AM05 predicts that zirconium-site silver in K2NiF4-type Ba2ZrO4 (1 in 5) has a calculated max. energy gap near EF of 2.510 eV and a calculated electronic gap between occupied and empty levels of 0.331 eV.
r2SCAN+D3(BJ) predicts that selenium-site phosphorus (site 3 of 3) in CdZn2Se3 [Cc] (1 in 18) has a calculated max. energy gap near EF of 1.470 eV and a calculated electronic gap between occupied and empty levels of 0.000 eV.
DFT-HSE06 gives a neutral vacant arsenic site (site 4 of 4) in ordered AlP0.5As0.5 [P3m1] (64-atom cell) (remark: doubtful) a calculated max. energy gap near EF of 0.794 eV, a net spin magnetisation per cell of 0.500 μ_B and a maximum spin magnetic moment on a single atom of 0.041 μ_B.
DD-r2SCANH predicts that corundum-type In2O3 has a calculated max. energy gap near EF of 3.689 eV and a calculated electronic gap between occupied and empty levels of 3.689 eV. In experiments on it, the optical gap is 3.7 eV (corundum (α)).
vdW-DF-C09 predicts that hafnium-site niobium in ordered Hf0.75Ti0.25S2 [R-3m] (1 in 12) has a calculated max. energy gap near EF of 0.388 eV and a calculated electronic gap between occupied and empty levels of 0.000 eV.
DFT-HSE06 predicts that ordered In0.75Ga0.25P [I212121] has a calculated max. energy gap near EF of 1.621 eV and a calculated electronic gap between occupied and empty levels of 1.621 eV. As measured, In0.75Ga0.25P (P63mc) has a band gap of 1.6 eV (nanostructure, 10 K, photoluminescence assigned to band-to-band emission).
DFT-HSE06 gives nitrogen-site oxygen (site 1 of 3) in BaSr2MoN4 [Pmn21] (1 in 16) a calculated max. energy gap near EF of 2.067 eV, a calculated electronic gap between occupied and empty levels of 0.941 eV, a net spin magnetisation per cell of 1 μ_B and a maximum spin magnetic moment on a single atom of 0.330 μ_B.
DFT-PBEsol predicts that a neutral vacant tellurium site (site 2 of 6) in Mg2Zn5STe6 [R3m] (42-atom cell) has a calculated max. energy gap near EF of 1.252 eV and a calculated electronic gap between occupied and empty levels of 1.252 eV.
DFT-HSE06 gives sulfur-site arsenic (next to 2 Hg and 4 Mg) in ordered Mg0.75Hg0.25S [Cmmm] (1 in 16) (remark: doubtful) a calculated max. energy gap near EF of 0.568 eV, a net spin magnetisation per cell of 0.500 μ_B and a maximum spin magnetic moment on a single atom of 0.150 μ_B.
DFT (LDA) gives titanium-site lutetium in geikielite (MgTiO3) [R-3] (1 in 8) a calculated max. energy gap near EF of 3.258 eV and a calculated electronic gap between occupied and empty levels of 0.000 eV. In experiments on undoped MgTiO3 (geikielite, R-3), the band gap is 3.7 eV.
DFT-HSE06 predicts that a neutral vacant aluminum site (next to 2 As and 2 Sb) in Ga3Al3As2Sb4 [Pmm2] (24-atom cell) has a calculated max. energy gap near EF of 0.299 eV and a calculated electronic gap between occupied and empty levels of 0.000 eV.
B3PW91 predicts that neutral arsenic on the antimony site (site 1 of 2) in ordered InAs0.25Sb0.75 [I-42m] (32-atom cell) has a calculated max. energy gap near EF of 0.382 eV and a calculated electronic gap between occupied and empty levels of 0.382 eV.